Computed values

## Ag3Pt in No. 221
r2SCAN results
volume: 16.7 Å³ per atom

## IrPtSi2 in P21/m, -1% biaxial strain in the (010) plane
LDA results
volume: 14.2 Å³ per atom

## Ni2AuSn in No. 123, biaxially strained by +1.2% in the (001) plane
PBE results
volume: 15.0 Å³ per atom

## Ba4SrSn5O15 in No. 123
rigid-ion Morse (force field) results
volume: 13.9 Å³ per atom

## GeSb2Se4 in No. 119, at a pressure of 1 GPa
r2SCAN+SOC results
volume: 25.7 Å³ per atom

## Cu3Ag3Sn2 in No. 99
PET-OMat-S (machine-learned potential) results
volume: 17.2 Å³ per atom

## α-quartz silicon(IV) oxide in No. 154
MACE-MPA-0 (machine-learned potential) results
volume: 13.4 Å³ per atom
lab value: volume = 13.03 Å³/atom (diffraction)

## Ba2TiRuO6 in No. 123
PBE results
volume: 13.1 Å³ per atom

## Al3P2As in Pmn21
r2SCAN results
volume: 21.3 Å³ per atom

## Co5PdNi in No. 8, biaxially strained by +1% in the (001) plane
MACE-MPA-0 (machine-learned potential) results
volume: 11.8 Å³ per atom

## Pb2CdSn3Te6 in No. 123, -0.5% [110] uniaxial strain
PBE results
volume: 33.2 Å³ per atom

## cubic lead(II) titanate
CHGNet 0.3.0 (machine-learned potential) results
volume: 12.6 Å³ per atom
lab value: PbTiO3 (P4mm): volume = 12.63 Å³/atom (diffraction)

## CsHgAs3O6 in R3
MACE-MPA-0 (machine-learned potential) results
volume: 21.5 Å³ per atom

## Co2ZrSi6 in No. 164
PET-OMAD-S (machine-learned potential) results
volume: 14.3 Å³ per atom

## TaVSe5 in Pm
PBEsol results
volume: 27.3 Å³ per atom

## SnSi5Ge6 in No. 5, biaxially strained by -1% in the (010) plane
PBEsol results
volume: 22.0 Å³ per atom